Computed values

At the r²SCAN level, ordered SrSe0.75Te0.25 [I4/mmm, No. 139] shows a formation energy from the elements of -2.27 eV atom⁻¹.
According to HSE, a Bi-for-Ge substitution in Fe2Pt5Ge [Pbam, No. 55] (1 in 4) has a D(E) averaged from about 0.4 eV below to about 0.4 eV above EF of 0.209 states/eV per atom, a total spin moment per cell of 0.002 Bohr magnetons and a maximum atom-resolved spin moment of 3.583 Bohr magnetons.
At the GGA-PBEsol level, Sc6PtSe2 [P-62m] shows a D(E) averaged from about 0.2 eV below to about 0.2 eV above EF of 1.136 states/eV per atom, an arithmetic mean of the Voigt and Reuss shear moduli of 39.32 GPa, a polycrystalline Young's modulus (Hill) of 102.7 GPa, an elastic stiffness coefficient c11 of 131.3 GPa, an elastic stiffness coefficient c12 of 80.56 GPa and an elastic stiffness coefficient c13 of 60.65 GPa.
According to r²SCAN, the (100) surface plane of BaRhPtIn2 [P4/nmm, No. 129] (9.3 Å film) has a work function Φ of 3.51 eV.
According to HSE, the (010) surface of Ti3C2N [Immm] (10.6 Å film) has a D(E) averaged from about 0.2 eV below to about 0.2 eV above EF of 0.150 states/eV per atom.
According to r2SCAN+SOC, Co6BSn2 [Fm-3m] (remark: doubtful: the run may have ended in a false, metastable or unconverged electronic or spin state) has a D(E) averaged from about 0.4 eV below to about 0.4 eV above EF of 0.967 states/eV per atom, a maximum atom-resolved spin moment of 1.225 Bohr magnetons and a magnitude of the largest atomic orbital magnetic moment of 0.096 Bohr magnetons.
According to r2SCAN+SOC, the (100) surface of CaZnPtGe2 [I-4m2] (4.2 Å film) has a work function Φ of 3.68 eV.
At the GGA-PBEsol level, a neutral N vacancy (site 5 of 5) in In2B3N5 [Cm] (30-atom cell) shows a total spin moment per cell of 0.968 Bohr magnetons and a maximum atom-resolved spin moment of 0.238 Bohr magnetons.
At the mBEEF level, a neutral S vacancy (site 2 of 3) in MoVS3Se [Pmm2] (24-atom cell, from the pure elements) (remark: doubtful: it includes the strain energy of another functional's geometry) shows a defect formation enthalpy ΔHf of 1.87 eV.
At the GGA-PBEsol level, a Ga-for-vanadium substitution in trirutile Ta2VO6 (1 in 4) (remark: not the ground state) shows a ΔE_sub of 1.37 eV.
At the rev-vdW-DF2 level, ordered Sn0.625Ge0.375O [Pmm2, No. 25] shows a formation energy from the elements of -1.36 eV atom⁻¹.
At the HSE level, the (100) surface plane of CdHg2Te3 [I-4m2, No. 119] (6.9 Å film) shows a valence band maximum below the vacuum level of 5.44 eV.
According to r²SCAN, Ga7AlP4As4 [P3m1, No. 156] has a cell length a of 3.919 Å and a lattice parameter c of 25.86 Å.
At the GGA-PBEsol level, a neutral Cd vacancy (site 5 of 7) in Cd7ZnSe5Te3 [P3m1] (48-atom cell, from the pure elements) shows a defect formation enthalpy ΔHf of 2.72 eV.
According to r²SCAN, TaSn3S4Se4 [Pm] has a D(E) averaged from about 0.4 eV below to about 0.4 eV above EF of 0.215 states/eV per atom.
At the r²SCAN level, Sb substituting for V in VRh3 [Pm-3m] (1 in 8) shows a cell length a of 3.793 Å, an average distance from the dopant site to its 12 nearest neighbors of 2.751 Å and a ΔV_atom/V_atom of 1.540 %.
At the HSE level, an Al-for-Ti substitution in BaSrTiSe4 [P21/m, No. 11] (1 in 4) shows a calculated largest energy gap near the Fermi level of 2.075 eV and a calculated HOMO-LUMO gap of 0.000 eV.
According to GGA-PBEsol, the (010) surface plane of Na6MgSn2 [C2/m, No. 12] (10.9 Å film) has a work function Φ of 3.27 eV.
According to PBEsol+D3(BJ), the (110) surface plane of B2NP [Pmc21, No. 26] (10.0 Å film) (remark: doubtful: it includes the strain energy of another functional's geometry) has a surface energy of 1.02 J/m^2.
At the CAM-B3LYP level, KTlCdSiS4 [I222, No. 23] shows a calculated energy band gap of 6.55 eV.
At the r²SCAN level, the (110) surface plane of Cu2SnS3 [Cmc21, No. 36] (11.4 Å film) shows a valence band maximum below the vacuum level of 5.18 eV. When Cu2SnS3 (Cc) is measured, the ionisation energy is 5.18 eV (powder, photoemission yield spectroscopy).
At the r²SCAN level, As substituting for Al in hcp Al [P63/mmc] (1 in 36) (remark: doubtful) shows a ΔE_sub of 0.70 eV.
At the r²SCAN level, a P-for-O substitution (site 2 of 3) in Mn4SnO8 [C2/m, No. 12] (1 in 16) (remark: not the ground state) shows a total spin moment per cell of 33 Bohr magnetons and a maximum atom-resolved spin moment of 4.349 Bohr magnetons.
According to r²SCAN, MgCd2Zn5O8 [Pm, No. 6] has a density of 5.672 g/cm3, a mean distance to the closest neighbouring atom of 1.992 Å, a cell length a of 5.754 Å, a unit-cell parameter b of 3.294 Å, a lattice parameter c of 11.02 Å and an interaxial angle β in the conventional cell of 99.50 °.
According to PET-OMat-S (machine-learned potential), CoCuAl [P3m1, No. 156] has a K0 of 132 GPa.
At the MACE-MPA-0 (machine-learned potential) level, Ni4CuAg2 [Cmcm, No. 63] shows a formation energy from the elements of 0.16 eV atom⁻¹.
According to HSE, a P-for-As substitution (next to 4 Ga) in InGaAsSb [P-4m2, No. 115] (1 in 8) has a calculated largest energy gap near the Fermi level of 0.268 eV and a calculated HOMO-LUMO gap of 0.268 eV.
According to GGA-PBEsol, the (001) surface plane of SrSeO3 [P21/m, No. 11] (12.5 Å film) has a calculated smallest valence-to-conduction band gap at the same k-point of 3.634 eV.
According to GGA-PBEsol, a Ta-for-Ca substitution in orthorhombic CaZrO3 (12.5% Ta) has a total spin moment per cell of 1 Bohr magnetons and a maximum atom-resolved spin moment of 0.298 Bohr magnetons.
At the r²SCAN level, Y2SnC [P63/mmc] shows a cell length a of 3.639 Å, a lattice parameter c of 15.70 Å, a density of 5.691 g/cm3, a mean distance to the closest neighbouring atom of 2.702 Å and a shortest interatomic contact of 2.492 Å.
According to r²SCAN, a Cu-for-Si substitution in Mg2SiO4 [Fd-3m, No. 227] (1 in 8) has a calculated largest energy gap near the Fermi level of 4.871 eV and a calculated HOMO-LUMO gap of 0.624 eV. Experiment gives undoped Mg2SiO4 (forsterite, Pnma) an optical gap of 7.5 eV (single crystal, onset of absorption, possibly excitonic, band gap may be higher, optical transmission).
According to GGA-PBEsol, a neutral Ga vacancy (site 4 of 5) in a sheet of InGa5TeSe5 (36-atom cell) has a calculated largest energy gap near the Fermi level of 1.392 eV and a calculated HOMO-LUMO gap of 0.000 eV.